Computed values

| Compound | Space group | System | expt. | Method | Remark | Result |
|---|---|---|---|---|---|---|
| orthorhombic silver gold sulfide AgAu₃S₈ | Amm2 | - | - | AM05 | - | density of states within about 0.4 eV of the Fermi energy 0.321 states/eV per atom |
| C36 Co₂Ti | - | uniaxially strained by -2% along [0001] | - | DFT-PBEsol | - | density of states within about 0.4 eV of the Fermi energy 1.349 states/eV per atom; spin polarisation near the Fermi level -10.27 %; highest spin magnetic moment among all atomic sites 0.479 μB; elastic strain energy 4.847 meV per atom; axial stress under uniaxial loading (tensile positive) -6.771 GPa |
| tetragonal palladium selenide PdSe | P4₂/m | - | - | DFT-PBE | - | density of states within about 0.4 eV of the Fermi energy 0.229 states/eV per atom |
| Be12Ni | I4/mmm | - | - | DFT-PBEsol | doubtful: the average over energy may be far from the value at the Fermi level itself, and can even change the other way | density of states within about 0.4 eV of the Fermi energy 0.178 states/eV per atom |
| hexagonal vanadium tungsten molybdenum sulfide V₂WMoS₈ | P6̄m2 | uniaxially strained by +2% along [11̄00] | - | PBE+D3(BJ) | - | density of states within about 0.4 eV of the Fermi energy 0.290 states/eV per atom; spin polarisation near the Fermi level -21.61 %; highest spin magnetic moment among all atomic sites 0.628 μB; elastic strain energy 4.100 meV per atom; axial stress under uniaxial loading (tensile positive) 3.839 GPa |
| Ta8C5 | R-3m | - | - | DFT-PBEsol | - | density of states within about 0.4 eV of the Fermi energy 0.424 states/eV per atom |
| Sc5Y2N7 | C2/m | on the lattice of Sc5In2N7 | - | DFT-PBEsol | - | density of states within about 0.4 eV of the Fermi energy 0.044 states/eV per atom |
| trigonal CNNbTa | P3m1 | - | - | DFT (r2SCAN) | - | density of states within about 0.4 eV of the Fermi energy 0.476 states/eV per atom |
| orthorhombic Ti-Mo-Al compound TiMoAl₂ | Amm2 | - | - | DFT-PBEsol | - | density of states within about 0.4 eV of the Fermi energy 0.770 states/eV per atom |
| orthorhombic Mn-Co-Pt-Pd compound MnCoPtPd | Pmm2 | uniaxially strained by -0.5% along [100] | - | DFT-PBE | - | density of states within about 0.4 eV of the Fermi energy 1.040 states/eV per atom; highest spin magnetic moment among all atomic sites 3.609 μB; elastic strain energy 0.283 meV per atom; axial stress under uniaxial loading (tensile positive) -1.162 GPa |
| monoclinic copper indium aluminum oxide CuIn₂Al₃O₈ | Cm | - | - | DFT (r2SCAN) | doubtful | density of states within about 0.4 eV of the Fermi energy 0.095 states/eV per atom |
| tetragonal B₂Fe₅P | I4/mcm | - | ordered moment 1.73 μB (tetragonal, for Fe, magnetization) | DFT-PBEsol | - | density of states within about 0.4 eV of the Fermi energy 0.938 states/eV per atom; spin polarisation near the Fermi level -40.26 %; highest spin magnetic moment among all atomic sites 1.755 μB |
| rhombohedral sodium iron oxide NaFeO₂ | R3̄m | antiferromagnetic order between adjacent (112̄0) planes | - | rev-vdW-DF2 | doubtful | density of states within about 0.4 eV of the Fermi energy 0.655 states/eV per atom |
| hexagonal scandium manganese cobalt telluride Sc₁₂MnCoTe₄ | P6̄2m | at 6 gigapascals | - | DFT-PBE | - | density of states within about 0.4 eV of the Fermi energy 0.967 states/eV per atom |
| trigonal CN₂TiW₂ | P3m1 | at 2 gigapascals | - | SCAN | - | density of states within about 0.4 eV of the Fermi energy 0.475 states/eV per atom |
| hexagonal ordered Ba₀.₅Sr₀.₅Au₅ | P6/mmm | uniaxially strained by -0.8% along [0001] | - | WC | - | density of states within about 0.4 eV of the Fermi energy 0.368 states/eV per atom |